Simulation summary

Crystal	Symmetry	Case	expt.	Method	Remark	Result
NbBr2I2	Immm	Cl substituting for Br, 1 in 12	-	GW (G₀W₀@r2SCAN)	-	computed largest energy gap near the Fermi level 1.749 eV; computed electronic gap between occupied and empty levels 1.749 eV
BaBi2O6	P-31m	-	optical gap 2.6 eV (diffuse reflectance)	PBEsol	-	computed largest energy gap near the Fermi level 1.488 eV; computed electronic gap between occupied and empty levels 1.488 eV
Ni3Se4O10Cl2	C2/m	Bi substituting for Se, 1 in 8	-	PBEsol	not the ground state	computed largest energy gap near the Fermi level 0.340 eV; computed electronic gap between occupied and empty levels 0.136 eV
fergusonite LuNbO4	-	sulfur incorporated on the oxygen sublattice (S_O) (3-fold site), substitution level 1/16	-	PBEsol	-	computed largest energy gap near the Fermi level 2.474 eV; computed electronic gap between occupied and empty levels 2.474 eV
PbTi3O7	P21/m, monoclinic	germanium incorporated on the lead sublattice (Ge_Pb), substitution level 1/4	-	HISS	-	computed largest energy gap near the Fermi level 3.061 eV; computed electronic gap between occupied and empty levels 3.061 eV
In3Al3As5Sb	P3m1	-	-	MS2	-	computed largest energy gap near the Fermi level 0.641 eV; computed electronic gap between occupied and empty levels 0.641 eV
4H-SiC	-	-	band gap 3.27 eV (4H, indirect)	DD-r2SCANH	-	computed largest energy gap near the Fermi level 3.461 eV; computed electronic gap between occupied and empty levels 3.461 eV
BeZn3SeTe3	Cm, monoclinic	neutral vacant selenium site (Va_Se), calculated in a cell of 32 atoms	-	LDA	-	computed largest energy gap near the Fermi level 1.183 eV; computed electronic gap between occupied and empty levels 1.183 eV
triclinic CuWO4	-	yttrium incorporated on the tungsten sublattice (Y_W), substitution level 1/4	undoped CuWO4 (P-1): band gap 2.3 eV	HSE06	not the ground state; doubtful	computed largest energy gap near the Fermi level 1.685 eV
sillimanite (Al2SiO5)	-	-	band gap 9.1 eV (single crystal, XPS valence edge plus core-level electron energy loss onset)	RS-DDH	-	computed largest energy gap near the Fermi level 8.915 eV; computed electronic gap between occupied and empty levels 8.915 eV
Li4Sr3Si2N6	C2/m, monoclinic	neutral vacant strontium site (Va_Sr) (16-fold site), calculated in a cell of 45 atoms	-	HSEsol	-	computed largest energy gap near the Fermi level 2.662 eV; computed electronic gap between occupied and empty levels 0.343 eV; net spin magnetisation per cell 1.995 Bohr magnetons; highest spin moment of any atom 0.249 Bohr magnetons
Sr2CdAs2	Cmc21, orthorhombic	neutral vacant arsenic site (Va_As) (8-fold site), calculated in a cell of 30 atoms	-	HISS	-	computed largest energy gap near the Fermi level 0.518 eV; computed electronic gap between occupied and empty levels 0.477 eV; net spin magnetisation per cell 1 Bohr magnetons; highest spin moment of any atom 0.105 Bohr magnetons
HgZn2S3	Cm, monoclinic	antimony incorporated on the sulfur sublattice (Sb_S) (next to 2 Hg and 2 Zn), substitution level 1/15	-	PBEsol	doubtful: it relaxed to a cell whose proportions differ from the given one's by over 8%	computed largest energy gap near the Fermi level 0.319 eV; computed electronic gap between occupied and empty levels 0.000 eV
PbCd5S2Se4	Cm, monoclinic	-	-	DD-PBE0+SOC	-	computed largest energy gap near the Fermi level 1.524 eV; computed electronic gap between occupied and empty levels 1.524 eV
wurtz-kesterite Li2CoSnS4	-	bismuth incorporated on the cobalt sublattice (Bi_Co), substitution level 1/4	undoped Li2CoSnS4 (monoclinic, Pc): band gap 2.42 eV	HSE06	-	computed largest energy gap near the Fermi level 1.521 eV; computed electronic gap between occupied and empty levels 0.582 eV; net spin magnetisation per cell 8 Bohr magnetons; highest spin moment of any atom 2.590 Bohr magnetons
Pd2Te2SeS	P21, monoclinic	-	-	HSEsol+SOC	-	computed largest energy gap near the Fermi level 0.495 eV; computed electronic gap between occupied and empty levels 0.495 eV
MnNiF6	R-3	-	-	HSE06	-	computed largest energy gap near the Fermi level 3.563 eV; computed electronic gap between occupied and empty levels 3.563 eV; highest spin moment of any atom 2.944 Bohr magnetons
Al2S3	R-3, rhombohedral	neutral vacant aluminum site (Va_Al) (site 2 of 3), calculated in a cell of 70 atoms	undoped Al2S3 (wurtzite): band gap 4.1 eV (298 K)	r2SCAN	-	computed largest energy gap near the Fermi level 2.634 eV; computed electronic gap between occupied and empty levels 0.000 eV
MgZn7O8	R3m, rhombohedral	gallium incorporated on the zinc sublattice (Ga_Zn) (site 1 of 7), substitution level 1/21	-	r2SCAN+D3(BJ)-ATM	doubtful	computed largest energy gap near the Fermi level 0.845 eV
Lu2AlNbO7	Cm	-	-	PBEsol	-	computed largest energy gap near the Fermi level 4.128 eV; computed electronic gap between occupied and empty levels 4.128 eV
InAl2N3	R3, rhombohedral	neutral vacant aluminum site (Va_Al) (site 2 of 2), calculated in a cell of 24 atoms	-	DD-PBE0	doubtful	computed largest energy gap near the Fermi level 0.969 eV
ZnO	I4cm	Ni substituting for Zn, 1 in 16	undoped ZnO (wurtzite, P63mc): band gap 3.37 eV	PBEsol	doubtful	computed largest energy gap near the Fermi level 0.280 eV
Cd3Se2Te	Fdd2, orthorhombic	neutral vacant cadmium site (Va_Cd) (site 2 of 3), calculated in a cell of 24 atoms	-	LDA	-	computed largest energy gap near the Fermi level 0.505 eV; computed electronic gap between occupied and empty levels 0.505 eV
AcZn2VN4	I-42m, tetragonal	neutral vanadium on the actinium site, calculated in a cell of 32 atoms	-	HSE06	-	computed largest energy gap near the Fermi level 2.150 eV; computed electronic gap between occupied and empty levels 2.150 eV; net spin magnetisation per cell 2 Bohr magnetons; highest spin moment of any atom 1.792 Bohr magnetons